DFT results

Within HSE06, MgZn2Te3 [No. 9] is found to have a calculated bandgap of 2.59 eV.
Within HSE06, MgZn4S5 [No. 82] is found to have a calculated bandgap of 3.65 eV.
Within r2SCAN, CaNi2SnAs [No. 107] is found to have a calculated bandgap of 0.00 eV.
margarite (CaAl4Si2O10(OH)2) was studied in r2SCAN, where its calculated bandgap equals 5.50 eV.
Within G0W0 with spin-orbit coupling, Pb2O3 [P21/c] is found to have a calculated bandgap of 2.22 eV.
SrBrCl [No. 62] was studied in r2SCAN+rVV10, where its calculated bandgap equals 5.55 eV.
Within r2SCAN, Li6O(AsO4)Cl [No. 216] is found to have a calculated bandgap of 4.76 eV.
HgGa2Se3 [Pmma] was studied in HSE06, where its calculated bandgap equals 0.87 eV.
Within an optimally tuned hybrid with spin-orbit coupling and HSE06's permittivity, Ag3PO4 [No. 164] (permittivity: HSE06) is found to have a calculated bandgap of 2.63 eV.
Within HSE06, pyrophanite (MnTiO3) [R-3] is found to have a calculated bandgap of 3.70 eV.
Experimentally, Al0.5In0.5N (alloy, wurtzite, P63mc) has an optical gap of 2.56 eV (film, sputtered on sapphire, degenerate n-type 10^20-10^21 cm-3, Burstein-Moss shifted). Within r2SCAN, InAlN2 [Pmc21] is found to have a calculated bandgap of 1.78 eV.
InAsTe3 [P21/m] was studied in r2SCANh, where its calculated bandgap equals 0.34 eV.
NaZn2GaSe4 [I-42m] was studied in HSE06, where its calculated bandgap equals 2.43 eV.
InGeSe3 [No. 162] was studied in HSE06, where its calculated bandgap equals 1.40 eV.
Within r2SCAN+rVV10, PbLa2Br2 [No. 166] is found to have a calculated bandgap of 0.43 eV.
AlHS [No. 58] was studied in HSE06, where its calculated bandgap equals 4.40 eV.
Measurements on Cr2S3 (R-3) find a band gap of 0.98 eV (powder, UV-Vis absorption). Within HSE06, rhombohedral Cr2S3 is found to have a calculated bandgap of 1.34 eV.
Within HSE06, Ga2SeS [No. 164] is found to have a calculated bandgap of 2.14 eV.
Within HSE06, Cd4OS3 [Pmn21] is found to have a calculated bandgap of 1.79 eV.
Within QSGW, Cd2Si2As3P [No. 5] is found to have a calculated bandgap of 2.02 eV.
Within r2SCAN, ScHf5N5 [No. 12] is found to have a calculated bandgap of 0.00 eV.
Within r2SCAN+rVV10, Rb2HgSnS4 [No. 5] is found to have a calculated bandgap of 2.25 eV.
Within HSE06, Na4Mg(SCN)6 [P-31c] is found to have a calculated bandgap of 5.41 eV.
Within HSE06, BaSiF6 [No. 166] is found to have a calculated bandgap of 10.16 eV.